compound; space group; case; theory; remark; result; experiment
monoclinic gold trichloride; P21/c; -; optB88-vdW; -; "lattice parameter along the a axis 6.452 angstrom; cell length b 11.038 angstrom; lattice parameter c 6.458 angstrom; angle between the a and c axes 113.93 deg"; a = 6.57, b = 11.04, c = 6.44 Å (X-ray cell quoted from Acta Cryst. 11, on the paper's own axes)
defect chalcopyrite ZnGa2S4; I-4; -; SCAN; -; "lattice parameter along the a axis 5.299 angstrom; lattice parameter c 10.372 angstrom"; a = 5.274, c = 10.44 Å (defect chalcopyrite, 298 K, structure assignment uncertain)
SmAlO3; Pnma; -; RPBE; 4f levels left out; calculated smallest direct band-gap energy Eg,dir 4.95 eV; -
FeGe(OH)6; P1; -; LDA; -; mean atomic volume 7.0 A^3/atom; -
perovskite rubidium cobalt trifluoride; -; -; HSEsol; -; mean atomic volume 13.6 A^3/atom; -
tetragonal barium acetylide; -; -; HSE06; -; lattice parameter c 7.217 angstrom; a = 4.4, c = 7.06 Å (C11 type)
AgI; F-43m; -; PBEsol; -; lattice parameter along the a axis 6.453 angstrom; a = 6.502 Å (sphalerite)
NASICON-type RbTi2(PO4)3; -; -; vdW-DF2; -; "lattice parameter along the a axis 8.482 angstrom; lattice parameter c 24.060 angstrom"; a = 8.29, c = 23.53 Å (295 K, diffraction)
cubic ytterbium; Fm-3m; -; BLYP; -; mean atomic volume 37.3 A^3/atom; Yb (P63/mmc): volume 41.63 Å³/atom (diffraction)
orthorhombic antimony(III) selenide; -; -; r2SCAN+rVV10; -; cohesive energy (Ec) 3.03 eV/atom; cohesive energy 2.82 eV per atom (heats of formation)
Th7Rh3; P63mc; -; r2SCAN0; -; "lattice parameter along the a axis 9.981 angstrom; lattice parameter c 6.326 angstrom"; a = 10.02 Å (D10_2)
PbHfO3; Pbam; -; MS2; -; mean atomic volume 13.9 A^3/atom; volume 14.12 Å³/atom (diffraction)
Ruddlesden-Popper distrontium titanate; I4/mmm; -; vdW-DF-cx; -; formation energy per atom -3.24 eV/atom; formation enthalpy -2309.2 kJ/mol, or -3.419 eV/atom (298 K)
cubic iron(II) aluminate; Fd-3m; -; PBE0; -; bulk modulus K 207 GPa; bulk modulus 210.3 GPa (single crystal, MHz ultrasonics)
orthorhombic perovskite terbium scandate; -; on the r2SCAN structure; HISS; 4f levels left out; calculated energy gap 7.28 eV; TbScO3 (Pnma): band gap 5.61 eV (film, ellipsometry)
tetragonal Na2ZnGe2Se6; I4/mcm; -; BEEF-vdW; -; formation energy per atom -0.63 eV/atom; -